Computed values

[PBE0] magnesium tantalum oxide (MgTa2O6) (space group #44): calculated Eg = 5.29 eV [lab value: MgTa2O6 (P42/mnm): band gap = 4.28 eV (absorption edge in optical transmission)]
[mBEEF] half-Heusler TiPtGe (space group #216), biaxial ε∥ = -1.6%, (001) plane: calculated Eg = 1.01 eV
[r²SCAN] vanadium chromium nitride (V4Cr2N3) (space group #5), lattice fixed to that of Nb2V4N3 (remark: doubtful): calculated Eg = 0.00 eV
[DD-PBE0] Na2Hf2O5 (space group C2/m), +1.5% uniaxial strain along [100], other dimensions held: calculated Eg = 6.65 eV
[PBEsol] AlBN2 (space group R3m), at 1.5 GPa: calculated Eg = 2.78 eV
[PBEsol] Pb3GeS3Se (space group Pmmm), on the lattice of SnPb3S3Se: calculated Eg = 0.00 eV
[HISS] ordered InSb0.75P0.25 (space group #8), ε_[001] = +2%, uniaxial: calculated Eg = 0.27 eV
[r2SCAN+D3(BJ)] InGaS2 (space group R3m): calculated Eg = 1.54 eV
[GW (G₀W₀@HSE06)] MgZn4Se4Te (space group Imm2): calculated Eg = 2.68 eV
[HSE06] Al2CO (space group I-42d), +2% uniaxial strain along [100]: calculated Eg = 2.83 eV
[HSE06] Ti5Ni3 intermetallic (space group #123), lattice fixed to that of Ti5Ir3: calculated Eg = 0.00 eV
[r2SCANh] cesium hafnium bromide (Cs2HfBr6) (space group #164): calculated Eg = 4.36 eV
[mBJ] lanthanum yttrium vanadium oxide (LaYV2O8) (space group #82), biaxial ε∥ = -2%, (100) plane: calculated Eg = 3.50 eV
[HSE06] Ir2RhAl3 intermetallic (space group #65): calculated Eg = 0.00 eV
[HSE06] 8H-SiC, at p = 2 GPa: calculated Eg = 2.66 eV [lab value: SiC (8-layer polytype, P63mc) at ambient pressure: band gap = 2.8 eV (optical)]
[r²SCAN] ordered Sn0.25Ge0.375Si0.375 (space group #160): calculated Eg = 0.00 eV
[HSEsol] TaBTe (space group #166): calculated Eg = 0.00 eV
[LDA] ZrWS2Te2 (space group P3m1), at 2 GPa: calculated Eg = 0.00 eV
[r2SCANh+SOC] lead tantalum oxide (Pb4Ta2O9) (space group #176): calculated Eg = 3.49 eV
[HISS] indium antimonide (InSb) (space group #129): calculated Eg = 0.00 eV [lab value: InSb (ZnS type, F-43m): band gap = 0.17 eV (298 K)]
[PBEsol] MnRu2Sn intermetallic (space group #166): calculated Eg = 0.00 eV
[r2SCAN+D3(BJ)-ATM+SOC] VSn2S3Se3 (space group #146), biaxial ε∥ = +1.2%, (0001) plane: calculated Eg = 0.00 eV
[r2SCAN+rVV10] lithium nickel silicide (LiNi2Si) (space group #225): calculated Eg = 0.00 eV
[HSE06] chalcopyrite ZnSiSb2, biaxial ε∥ = -0.5%, (100) plane: calculated Eg = 1.17 eV